Crystal; Space group; System; Functional; Remark; Result; experiment
WMoS3Se; Cm; +3% biaxial strain in the (100) plane; PET-OMat-S+D3(BJ) (machine-learned potential); -; volume per atom 19 Å^3/atom; -
Cd₃Se₂Te; P6₃mc, no. 186; -; PBEsol; -; formation energy per atom -0.5 eV/atom; -
MoTi₂CN₂; P3m1, no. 156; -; PBEsol; -; "a 2.998 angstrom; lattice parameter c 7.434 angstrom; ρ 6.648 g cm⁻³; average nearest-neighbour interatomic distance 2.102 angstrom"; -
rhodochrosite (MnCO3); R-3c; +1% biaxial strain in the (10-10) plane; PBEsol; -; volume per atom 10 Å^3/atom; unstrained MnCO3 (R-3c): volume 10.32 Å³/atom (diffraction)
In₃As₂Sb; P3m1, no. 156; ε_[112̄0] = +0.75%, uniaxial; PET-OMat-S (machine-learned potential); -; "energy relative to the unstrained structure 0.237 meV per atom; uniaxial stress (tension positive) 0.358 GPa"; -
CdNi₃Ge₄Se₈; Pm, no. 6; -; PBE; -; calculated energy gap 0.0 eV; -
ZrTa4C5; R-3m; at 15 GPa; PBEsol; -; DOS within ~0.2 eV of E_F 0.266 states/eV per atom; -
nickel germanide; P2₁3, no. 198; -; PBEsol; doubtful: it includes the strain energy of another functional's geometry; formation energy per atom -0.2 eV/atom; -
antifluorite lithium telluride; -; at 1.5 GPa; r2SCAN; -; harmonic mean of the directional hole effective masses 0.480 mₑ; -
Sb₄Se₃Te₃; -; two-dimensional structure; PBE; -; formation energy per atom -0.2 eV/atom; -
AlYLa₂O₆; Fm3̄m, no. 225; -; PBEsol; -; volume per atom 13 Å^3/atom; -
1T-palladium ditelluride; -; at 8 GPa; TPSS; -; lowest optical-branch frequency at the BZ center (negative for an imaginary mode) 93.75 cm-1; -